DFT results

formula	space group	system	method	remark	result	lab value
amorphous form of Ga2O3	-	Ga atom (bonded to 5 O at 1.88 to 1.97 Å), quenched structure 2, no defects	r2SCAN meta-GGA	such values missed their lab check; a learned potential made the glass	quadrupole interaction constant C_Q of the ⁷¹Ga nucleus 20.8 MHz; quadrupolar asymmetry parameter ηQ 0.46	-
fluorinated silicate glass (SiOF) containing 7 at.% F (Si36F8O68 cell)	-	one He atom, diffusion bottleneck of a single cell, in an Si7O7 ring, centered 2.1 Å from the closest atom of the guest-free glass, closest contact d(He–O) = 2.37 Å	r2SCAN+rVV10	not checked against measurements; the glass is a bond-switching model	energy barrier for permeation from the gas phase to the highest saddle point on the most favourable path through the glass 0.17 eV; ETS − E_min for diffusion (TS: highest point of the easiest path through the glass, min: lowest-energy site) 0.22 eV; zero-point energy correction to the permeation barrier 0.04 eV	-
cubic aluminum nitride	F-43m, No. 216	glide on (001) with slip vector 1/2[110], interplanar spacing 1.09 Å at the slip plane	LDA on r2SCAN geometries	not checked against measurements	γ_usf with in-plane atomic positions held fixed and relaxation along the plane normal 5148 mJ/m²	-
single gas-phase pair of neutral P and Ge atoms	-	lowest-lying state found, taken as positive with the positive pole at Ge	scalar-relativistic r2SCAN	-	dipole moment μ at an interatomic distance of 0.2 Å -0.03 D; dipole moment μ at an interatomic distance of 0.25 Å -0.17 D; dipole moment μ at an interatomic distance of 0.3 Å -0.21 D; dipole moment μ at an interatomic distance of 0.35 Å -1.74 D; dipole moment μ at an interatomic distance of 0.4 Å -2.79 D; dipole moment μ at an interatomic distance of 0.45 Å -1.00 D	-
bixbyite indium oxide	Ia-3, No. 206	substitutional Rh impurity at the In site, RTA solution at 300 K, 1×10²⁰ uncharged defects per cm³ on S6 indium positions	HSE06 (partly with r2SCAN force constants) + T-matrix and Boltzmann transport	the same calculation in r2SCAN missed its lab check	upper cutoff frequency for 50% of the cumulative phonon thermal conductivity 1.5 THz; phonon mean free path ℓ at which the normalised accumulated κ is 50% 120 nm	-
cubic cobalt disilicide	Fm-3m, No. 225	CaF2-type, under uniaxial tensile stress along [110]	r2SCAN meta-GGA	past the first instability in r2SCAN	stiffness of the softest long-wavelength acoustic mode at a tensile strain of 15% -13.3 GPa	-
underdense amorphous InGaZnO4 of density 5.24 g/cm³	-	In atom (neighbours O at 2.06, 2.13, 2.17, 2.18, 2.28 and 2.42 Å; nearest metal In at 3.28 Å; 4.45 Å from the defect) at an O vacancy (charge +1; the missing O was bonded to 2 In and 2 Zn; nearest metals In at 1.8 Å, In at 2.1 Å, Zn at 2.2 Å, Zn at 2.3 Å and Ga at 3.4 Å)	HSE06 on r2SCAN geometries	not checked against measurements; a learned potential made the glass; this method's Ga and In couplings were 30 to 70% too small in two measured radicals; the isotropic part lacks core polarization; this form is never the stable one in HSE06	a_iso(¹¹⁵In) 50.8 MHz; smallest-magnitude eigenvalue of the In-115 hyperfine matrix 48.2 MHz; second-strongest principal hyperfine coupling to the indium-115 nucleus 48.6 MHz; ¹¹⁵In hyperfine coupling tensor principal component (largest in magnitude) 55.7 MHz	-
aqueous-phase reaction of H2O with Si(OH)3-SiH3 (Si cluster model) that breaks the Si-Si bond	-	model with 2 extra explicit waters, reacting associatively in pure water	B3LYP-D4/C-PCM	this method missed its lab check	Gibbs free energy at 25 °C of the upper point relative to the lower point (points taken from the ωB97M-V barrier) 101.6 kJ mol⁻¹	-
hydrogen-passivated Si0.5Ge0.5(100)-2×1 surface with a single H bonded to every dimer atom	-	etch step (*Ge)SiH3 → *GeH + SiH2(g) (SiH2 leaving; once the site has reacted with 2 H2), at the Si initially coordinated to three H (1.48, 1.48, 1.49 Å) and one Ge (2.39 Å), cleavage of its 1.48 and 2.39 Å bonds, 1.22 nm² surface cell	rev-vdW-DF2//r2SCAN+rVV10	r2SCAN+rVV10 missed its lab check on desorption; may include the relief of strain in an etched pit; one random arrangement of the alloy	reaction energy (products separated) 2.77 eV	-
beta-silicon nitride	-	substitutional C impurity at the N site next to O at an interstitial site, charge 0, spin 1/2, on the N site with 3 Si at a mean 1.74 Å, about Cs symmetry, nucleus: Si with 3 N at 1.72 to 1.73 Å and 1 C at 1.89 Å, 2.54 Å from the atom with the most spin, mean of 2 alike	PBEsol on HSE06 geometries	-	Voronoi spin population of the atom 0.051 electrons	-
CdTiO3	Pna21	-	HSE06 on r2SCAN+rVV10 geometries	-	calculated band gap 3.96 eV	CdTiO3 (Pnma): band gap 2.8 eV (powder, diffuse reflectance)
Be/W co-substituted anatase TiO2 with 1 Be and 1 W on the Ti sublattice per 8 f.u.	-	most stable arrangement identified, P1 cell fully relaxed at 0 GPa	r2SCAN+rVV10	not checked against measurements	mean bond distance around Ti 1.940 angstrom; ECN of Ti 5.8; mean bond distance around Be 1.574 angstrom; ECN of Be 3; mean bond distance around W 1.901 angstrom; ECN of W 5.7	-
fourth transition state in the aqueous cleavage of the Si-O bond of Si(OSiH3)F2-OSiH3 (a cluster model of SiO2) by F⁻	-	3 further explicit waters, etchant at 1 mol/L, associative path; at this point: Si-O breaks	B3LYP-D4/C-PCM	-	internuclear distance of the scissile Si–O bond to the leaving group 2.487 angstrom; magnitude of the imaginary wavenumber 64 cm⁻¹	-
amorphous In-Ga oxide (In:Ga = 3:1)	-	O atom (bonded to 3 In at 2.14 to 2.18 Å), defect-free, quenched sample 4	r2SCAN with semicore states	such values missed their lab check; a learned potential made the glass	NQCC C_Q for ¹⁷O 4.96 MHz	-
a-Ga-Zn-O (cation ratio Ga:Zn = 5:1)	-	O atom (bonded to 3 Ga at 1.85 to 1.91 Å), quenched structure 2, no defects	HSE06 on r2SCAN geometries	such values missed their lab check; a learned potential made the glass	NQCC C_Q for ¹⁷O 6.17 MHz	-
A15 Nb3Si	Pm-3n	r2SCAN structure	r2SCAN with spin–orbit coupling + Boltzmann transport with a constant relaxation time	the same calculation in r2SCAN missed its lab check on Hall coefficients for a constant mean free path; the lattice has imaginary phonons at 295 K in one or more functionals	initial slope dρ_H/dB of the ordinary Hall resistivity at 295 K (negative if electron-like) 1.62 ×10⁻¹⁰ m³/C	-